Simulation summary

WC gives monoclinic SrBiBS4 (C2/m) a calculated direct gap Eg,dir of 1.835 eV.
TASK predicts that a (11-20)-oriented surface of rhombohedral InAl3BAs5 (R3m) (5.9 Å film) has a calculated direct gap Eg,dir of 0.621 eV.
HISS+SOC predicts that a (010)-oriented surface of monoclinic Na2HOBr (P2_1/m) (7.4 Å film) has a calculated direct gap Eg,dir of 5.726 eV.
sX-LDA gives a (11-20)-oriented surface of trigonal PbCdSnS3 (P3m1) (8.1 Å film) a calculated direct gap Eg,dir of 2.011 eV.
DFT-r2SCAN predicts that tetragonal LaOBr (P4/nmm) has a calculated direct gap Eg,dir of 4.329 eV. Measurements on it find a band gap of 5.35 eV (powder, diffuse reflectance).
DFT-PBEsol gives trigonal ScPbIO6 (P312) a calculated direct gap Eg,dir of 1.688 eV.
DFT-HSE06 predicts that the (010) surface of Pb2Cd2S3Te (Cm) (4.1 Å film) (remark: doubtful: the cells may differ in a second way, such as a distortion that only some of them made, so their differences needn't come from the stated change) has a calculated direct gap Eg,dir of 3.206 eV.
rev-vdW-DF2 gives a (100)-oriented surface of orthorhombic In2STe2 (Imm2) (6.5 Å film) a calculated direct gap Eg,dir of 1.487 eV.